We ran BEEF-vdW on Ca4PdCuZn2 [P-6m2] and found that its density of states within about 0.2 eV of the Fermi level is 0.699 states/eV per atom.
We ran vdW-DF2 on GeC₂P₄ [Pn3̄m] and found that its density of states within about 0.4 eV of the Fermi level is 0.908 states/eV per atom.
We ran PET-OMat-S (machine-learned potential) on ScAgNiGa [P6₃mc] and found that its lowest optical phonon at the zone centre (negative if imaginary) is 81.30 cm⁻¹.
When Sr₂PtAuGa₁₂ [I4/mmm] (+2% equibiaxial strain in (100)) is calculated with DFT (LDA), the density of states within about 0.4 eV of the Fermi level is 0.299 states/eV per atom.
When CsNaTa₂O₆ [Amm2] is calculated with vdW-DF-C09 (remark: doubtful), the hole mass (harmonic mean over directions) is 1.652 m_e.
We ran rev-vdW-DF2 on Zr₂TiTaS₈ [P3̄m1] (in the unit cell of Zr₂TiVS₈) and found that its density of states within about 0.4 eV of the Fermi level is 0.308 states/eV per atom.
We ran WC on magnesium boronitride [P4/mmm] (-0.75% equibiaxial strain in (100)) and found that its energy relative to the unstrained cell is 1.177 meV/atom and its mean in-plane stress, positive in tension is -2.303 GPa.
When K₂CaPbI₆ [Fm3̄m] (in the unit cell of K₂CaPbBr₆) is calculated with DFT-HSE06 (remark: doubtful), the mean electron effective mass is 0.29 m_e.
When wolframite indium orthoniobate (+1.5% [010] uniaxial strain) is calculated with DFT-PBEsol (remark: doubtful), the hole mass (harmonic mean over directions) is 1.999 m_e.
We ran DFT-PBEsol on FePt6Ni [P4/mmm] (+4.5% biaxial strain in the (001) plane) (remark: doubtful) and found that its energy relative to the unstrained cell is 42.08 meV/atom.
When Ta₂Se [P4/nmm] (-1% equibiaxial strain in (001)) is calculated with r2SCAN+D3(BJ), the theoretical band gap is 0.0 eV. As measured, unstrained Ta2Se (P4/nmm) has a band gap of 0 eV (a metal, no gap).
When VPt₄ [C2/m] is calculated with DFT-PBEsol, the formation energy is -0.4 eV/atom.